Simulation summary

* rhombohedral nickel subsulfide: MACE-MPA-0 (machine-learned potential) volume per atom 13.4 Å³ per atom [measured: volume = 13.50 Å³/atom (diffraction)]
* KVSe2 (C2/c): optB88-vdW volume per atom 28.0 Å³ per atom
* ZrSnS4 (Imma): DFT-PBE volume per atom 24.4 Å³ per atom
* LaCo3NiZn (P-6m2): DFT-PBEsol volume per atom 14.3 Å³ per atom
* ordered AlAs0.5Sb0.5 (Cm): DFT-PBE volume per atom 26.7 Å³ per atom
* IrCoGeSi (P21): DFT-PBE volume per atom 13.1 Å³ per atom
* ordered Al0.75In0.25N (Cmmm): optB88-vdW volume per atom 9.8 Å³ per atom
* hcp cobalt: MEAM (force field) volume per atom 11.1 Å³ per atom [measured: volume = 11.07 Å³/atom (diffraction)]
* Ti2CN (P4/mmm): PET-MAD-S 1.6 (machine-learned potential) volume per atom 9.9 Å³ per atom
* Pb4FeRuTa2O12 (I4/mmm): DFT-r2SCAN volume per atom 12.9 Å³ per atom
* cubic perovskite potassium bismuthate (Pm-3m): SevenNet-l3i5 (machine-learned potential) volume per atom 15.7 Å³ per atom
* Al6AsP2Sb3 (Cm): PET-OMat-S (machine-learned potential) volume per atom 25.8 Å³ per atom
* WVO4 (Cmmm): DFT-PBE volume per atom 10.8 Å³ per atom
* Pb2HfTiO6 (P4/mmm): DFT-PBEsol volume per atom 12.9 Å³ per atom
* Pb4Sn4S4Te3Se (R3m): PET-OMat-S (machine-learned potential) volume per atom 29.6 Å³ per atom
* In4AlGaP3As3 (Cm): DFT-r2SCAN volume per atom 25.1 Å³ per atom